DFT results

PBE run on ScGaAlN3 in P3m1 finished: average volume per atom = 10 A^3/atom
PET-MAD-S 1.6 (machine-learned potential) run on In3Al2PSb4 in R3m finished: elastic modulus C44 = 21.58 GPa, Poisson's ratio (Hill) = 0.296, hardness (Vickers, empirical estimate) = 3.522 GPa, polycrystalline longitudinal sound velocity = 4.034 km/s, polycrystalline shear wave velocity = 2.171 km/s, Debye temperature from elastic constants = 230.3 K
rev-vdW-DF2 run on SrSnSe2Te, 2D slab finished: average nearest-neighbor distance = 2.910 Å, height difference Δz between the highest and lowest atoms = 7.449 Å, cell parameter a = 4.203 Å, average distance from the Sr site to its 3 nearest neighbors = 2.914 Å
revTPSS run on TaHfC2 in P-6, at the lattice parameters of TaNbC2 finished: density of states within about 0.4 eV of the Fermi energy = 0.512 states/eV per atom
PBE0@PBE run on WO2, 2D slab finished: ionization potential = 7.1 eV
PBEsol run on Ta3Al3C5 in P63/mmc, under uniaxial strain of +0.5% in the [1-100] direction finished: cell parameter a = 3.253 Å, cell length c = 26.61 Å, crystallographic density D_x = 9.339 g/cc, average nearest-neighbor distance = 2.082 Å, min. Al–1NN distance = 1.875 Å, longest Al bond length in the first coordination shell = 2.035 Å
PBEsol run on Lu2AsBi in R-3m finished: formation enthalpy = -1.1 eV/atom
HSE06@PBE run on hexagonal CdSe, input structure: wurtzite (B4) finished: calculated VBM–CBM gap = 1.4 eV [measured: band gap = 1.7 eV (300 K)]
r2SCAN+SOC run on HfZrMo4N6 in P312, -0.5% biaxial strain in the (0001) plane finished: density of states within about 0.4 eV of the Fermi energy = 0.297 states/eV per atom
PBEsol run on CoZnSiO4 in Imma, biaxial ε_∥ = -2%, (100) plane finished: magnetization M = 0.0 Bohr magnetons per atom
LDA run on W2Sn2SeTe7 in Pm (remark: doubtful: it includes the strain energy of another functional's geometry) finished: formation enthalpy = 0.0 eV/atom
RPBE run on ordered InP0.5As0.5 in P-4m2, under uniaxial strain of +4.5% in the [001] direction finished: energy difference ΔE with respect to the unstrained lattice = 9.007 meV per atom, uniaxial normal stress (compression negative) = 2.418 GPa
PET-OMAD-S (machine-learned potential) run on InBPAs in Pmm2 finished: average volume per atom = 19 A^3/atom
revPBE run on SnSrTi2O6 in Amm2 finished: calculated VBM–CBM gap = 1.9 eV
r2SCAN run on L10 NiFe in P4/mmm finished: magnetization M = 1.8 Bohr magnetons per atom [measured: Fe0.5Ni0.5 (alloy, Fm-3m): saturation moment per atom = 1.65 μB (magnetisation)]
PBEsol run on ZrTa2N3 in P-3m1 finished: calculated VBM–CBM gap = 0.0 eV